Simulation summary

Task: estimate the r2SCAN+rVV10 result for the (110) face of lead gallium fluoride PbGaF₇ (space group #14).
Answer: electron affinity E_ea calculated with a semilocal XC functional 9.16 eV and semi-local DFT ionization potential (IP) 11.36 eV

Task: estimate the RPBE result for the (10-13) surface of La10Ir23 (space group P-3m1) (slab: large).
Answer: RPBE adsorption energy of N -1.02 eV, RPBE adsorption energy of O -0.79 eV and RPBE adsorption energy of N relative to that of O -0.23 eV

Task: estimate the r2SCAN result for the titanium aluminum boride Ti₂AlB₂ (space group #65).
Answer: net magnetic moment μ 0.00 μB per atom

Task: estimate the PBEsol result for the (112̄2) face of actinium silicide AcSi₂ (space group #191).
Answer: surface energy 0.85 J/m2

Task: estimate the RPBE result for the (0001) face of cobalt aluminum silicide Co₅Al₄Si₆ (space group #166) (slab: large).
Answer: RPBE adsorption energy of H -0.35 eV, RPBE adsorption energy of S -0.99 eV and RPBE adsorption energy of H relative to that of S 0.64 eV

Task: estimate the r2SCAN result for a neutral missing O atom in 2H-AlAgO₂ (O-rich).
Answer: defect formation enthalpy ΔH_f 5.04 eV

Q: What does vdW-DF-cx give for the lithium copper titanium oxide LiCu₃Ti₂O₆ (space group #12)?
A: The ΔH_f is -2.05 eV/atom.

When ScS (Fm-3m) is measured, the volume is 17.23 Å³/atom (diffraction).
Task: estimate the r2SCAN+rVV10 result for the scandium sulfide ScS (space group #194).
Answer: cell volume per atom 17.6 A^3/atom

Q: What does r2SCAN give for Ga₃FeZn₈O₉N₃(010) (space group #1)?
A: The surface energy is 1.13 J/m2.

Q: What does r2SCAN+rVV10 give for Mg7Br12 (space group R-3)?
A: The electron DOS mass is 7.86 m_e, the density of states effective mass of holes m_dh is 8.69 m_e, the closest approach in energy of the next band to the lowest conduction band in the vicinity of the CBM is 0.06 eV, the smallest principal value of the conduction-band effective mass tensor is 1.95 m_e, the electron effective mass in the heaviest direction is 7.36 m_e and the energy of the lowest opposite-spin conduction state above the conduction band minimum is 0.00 eV.

Q: What does r2SCAN give for the yttrium niobium carbide YNbC₂ (space group #62)?
A: The ΔH_f is -0.53 eV/atom.

Task: estimate the r2SCAN result for CaHfB₂O₆(101̄4) (space group #148).
Answer: surface energy 0.98 J/m2

Q: What does r2SCAN give for the calcium aluminum hafnium oxide Ca₂Al₂Hf₂O₉ (space group #60)?
A: The ΔH_f is -3.55 eV/atom.

Task: estimate the G0W0 with spin-orbit coupling result for Ta₃Sb₅O₁₆ (space group #2).
Answer: calculated electronic band gap 4.02 eV

Q: What does r2SCAN give for intermetallic La₃RuIr₂In₃ (space group #189)?
A: The bulk modulus B is 98 GPa.

Q: What does r2SCAN+rVV10 give for the scandium indium tungsten nitride ScIn₂W₄N₆ (space group #166)?
A: The cell volume per atom is 12.0 A^3/atom.